Calculated properties

Within MACE-MPA-0 (machine-learned potential), AlInO3 (R-3c) (+1% biaxial strain parallel to (0001)) is found to have a volume of 10.4 Å³ per atom.
Within PET-MAD-S 1.6 (machine-learned potential), NbCr2Si6 (C222) (+1% biaxial strain parallel to (001)) is found to have a volume of 12.8 Å³ per atom.
Tl4C3 (R-3m) was studied in LDA, where its volume equals 18.3 Å³ per atom.
Within MACE-MPA-0 (machine-learned potential), BeCuO2 (I-42d) is found to have a volume of 9.0 Å³ per atom.
When unstrained SiC (R3m) is measured, the volume is 10.33 Å³/atom (diffraction). SiC (P-6m2) (+3.6% biaxial strain parallel to (0001)) was studied in r2SCAN+rVV10, where its volume equals 14.9 Å³ per atom.
SnSi7 (I-42m) was studied in PBEsol, where its volume equals 21.5 Å³ per atom.
Within PBEsol+D3(BJ), Si2GeO6 (C222) (P = 10 GPa) (remark: doubtful: it relaxed to a cell whose proportions differ from the given one's by over 8%) is found to have a volume of 12.9 Å³ per atom.
WAg (Pm-3m) was studied in MACE-MPA-0 (machine-learned potential), where its volume equals 16.7 Å³ per atom.
Hf3ZrCN3 (Pm) (uniaxially strained by +2.4% along [100]) was studied in PBEsol, where its volume equals 11.9 Å³ per atom.
Al2AsSb (P3m1) (+2% biaxial strain in the (0001) plane) was studied in PBEsol, where its volume equals 26.8 Å³ per atom.
Within PBEsol, GeBi2S2Te2 (Imm2) is found to have a volume of 29.0 Å³ per atom.
YTaAg2Cu8 (R3m) was studied in SevenNet-l3i5 (machine-learned potential), where its volume equals 14.3 Å³ per atom.